tetragonal CdPt$_{2}$Sc (space group #123)
functional: r2SCAN meta-GGA
remark: doubtful: differences from other cells or methods may come from unequal k-meshes, smearings or other settings
shear modulus (Hill average): 44.73 GPa
Young's modulus (Hill average): 122.5 GPa
elastic constant C11: 193.5 GPa
elastic constant C12: 117.4 GPa
elastic constant C13: 145.8 GPa
elastic constant C33: 218.5 GPa

monoclinic Al$_{2}$Ba$_{3}$In$_{4}$ (space group #12), 1.5 GPa
functional: r2SCAN meta-GGA
volume: 31.2 Å³/atom

BaIn2 (space group Imma)
functional: r²SCAN+rVV10
density of states within about 0.4 eV of the Fermi level: 0.252 states/eV per atom

monoclinic F$_{2}$H$_{2}$OV$_{2}$ (space group #15), +3.6% [010]/[001] shear strain
functional: r²SCAN0
calculated band gap: 4.02 eV

NbWGe2Si2 (space group C2/m), -1.6% biaxial strain in the (001) plane
functional: DFT-LDA
calculated band gap: 0.00 eV

monoclinic INaO$_{2}$ (space group #15)
functional: MACE-MPA-0 (machine-learned potential)
remark: without LO-TO splitting
highest zone-center phonon: 646 cm-1

monoclinic Mn$_{6}$SnZn (space group #6)
functional: HSE06 hybrid DFT
calculated band gap: 0.00 eV

orthorhombic Bi$_{2}$N$_{2}$OSTh$_{4}$ (space group #21), ε$_{biax}$ = +1% in the (100) plane
functional: DFT (PBEsol)
calculated band gap: 0.15 eV

rhombohedral As$_{3}$Ga$_{7}$N$_{2}$Sb$_{2}$ (space group #160), 0.5 GPa
functional: r2SCAN meta-GGA
lattice constant a: 3.869 Å
lattice constant c: 67.55 Å
density: 5.598 g/cm³
mean distance to the nearest neighbour: 2.274 Å
shortest distance from N to its first shell of neighbours: 1.930 Å
longest distance from N to its first shell of neighbours: 1.945 Å

Sc2In3AlN6 (space group P3m1)
functional: HSE03
calculated smallest direct gap: 2.401 eV

tetragonal IrO$_{4}$W (space group #109), uniaxial strain ε = +1.6% along [100]
functional: DFT (PBEsol)
density of states within about 0.4 eV of the Fermi level: 0.531 states/eV per atom
energy relative to the unstrained cell: 2.047 meV/atom
uniaxial stress, positive in tension: 3.389 GPa

trigonal Ge$_{4}$Ru (space group #152)
functional: PBEsol+DMFT
largest lasting moment of a d shell in the paramagnet: 0.034 μB
largest instantaneous moment of a d shell: 1.430 μB
mass enhancement of the quasiparticles: 1.035

YTi2N3 (space group I4/mmm), +2% biaxial strain in the (001) plane
functional: r2SCAN meta-GGA
lattice constant a: 3.256 Å
lattice constant c: 13.18 Å
density: 5.387 g/cm³
mean distance to the nearest neighbour: 2.088 Å
shortest distance from Y to its first shell of neighbours: 2.302 Å
longest distance from Y to its first shell of neighbours: 2.332 Å

Nb$_{2}$MoReSe$_{8}$ (space group P3m1)
functional: GFN1-xTB (tight binding)
remark: doubtful: it relaxed to a cell whose proportions differ from the given one's by over 8%
density of states within about 0.4 eV of the Fermi level: 0.734 states/eV per atom

Zr3O (space group P6322), +1% biaxial strain in the (0001) plane
functional: DFT (PBEsol)
volume: 17.6 Å³/atom
experimental value: unstrained Zr3O (R-3c): volume 17.83 Å³/atom (diffraction)

orthorhombic Mn$_{3}$Ni$_{7}$PdPt (space group #47)
functional: DFT-LDA
magnetic moment: 1.07 μB/atom

monoclinic Pd$_{2}$S$_{3}$Se (space group #4)
functional: rVV10
formation energy: -0.34 eV/atom

InMn2Rh3 (space group P4/mmm), -1.6% uniaxial strain along [001]
functional: DFT (PBEsol)
energy relative to the unstrained cell: 1.988 meV/atom
uniaxial stress, positive in tension: -2.685 GPa

rhombohedral HgS$_{2}$Te$_{3}$Zn$_{4}$ (space group #160), ε$_{biax}$ = -0.5% in the (0001) plane
functional: DFT (PBEsol)
volume: 25.4 Å³/atom

tetragonal CP$_{2}$Sc$_{4}$ (space group #139)
functional: r2SCAN meta-GGA
density: 3.388 g/cm³
mean distance to the nearest neighbour: 2.323 Å
lattice constant a: 4.270 Å
lattice constant c: 13.64 Å
mean distance from the P site to its 9 nearest neighbours: 2.915 Å

trigonal C$_{2}$Ga$_{2}$MnV$_{3}$ (space group #156)
functional: WC
density of states within about 0.4 eV of the Fermi level: 0.567 states/eV per atom
spin polarisation near the Fermi level: 0.26 %
largest spin moment on one atom: 2.433 μB

orthorhombic AsBiLa$_{2}$ (space group #74)
functional: PET-OMAD-S (machine-learned potential)
bulk modulus: 51 GPa

Li7TaO6 (space group R3), -0.5% biaxial strain in the (10-10) plane
functional: HSE06 hybrid DFT
volume: 9.1 Å³/atom

Ta2Nb3Pd (space group Cmmm)
functional: r2SCAN meta-GGA
density of states within about 0.2 eV of the Fermi level: 0.889 states/eV per atom
shear modulus (Hill average): 58.19 GPa
Young's modulus (Hill average): 158.6 GPa
Poisson's ratio (Hill average): 0.363
longitudinal speed of sound in a polycrystal: 4.777 km/s
transverse speed of sound in a polycrystal: 2.216 km/s

tetragonal CSe$_{2}$ (space group #136)
functional: PBEsol0
calculated smallest direct gap: 3.938 eV

orthorhombic Al$_{4}$AsNP$_{2}$ (space group #25)
functional: GFN1-xTB (tight binding)
bulk modulus: 71 GPa

tetragonal Ir$_{5}$MoV$_{4}$ (space group #123)
functional: MACE-MPA-0 (machine-learned potential)
volume: 14.0 Å³/atom

monoclinic Pb$_{2}$Se$_{4}$SnZn (space group #6), same cell size and shape as Pb$_{2}$SnZnS$_{4}$
functional: HSE06 hybrid DFT
calculated smallest direct gap: 1.710 eV
median energy of the optical transitions: 4.567 eV

tetragonal Mg$_{3}$S$_{2}$Se (space group #115)
functional: HSE06 hybrid DFT
volume: 23.8 Å³/atom

trigonal Ga$_{2}$SeTe (space group #156)
functional: rev-vdW-DF2
elastic constant C33: 30.45 GPa
elastic constant C44: 10.23 GPa
Poisson's ratio (Hill average): 0.237

NaLiV2Se3S (space group C2/m), +3% biaxial strain in the (001) plane, other dimensions held
functional: HSE06 hybrid DFT
calculated band gap: 0.63 eV

orthorhombic AlCdF$_{5}$ (space group #71)
functional: r2SCAN meta-GGA
remark: doubtful
hole mass (harmonic mean over directions): 4.200 m_e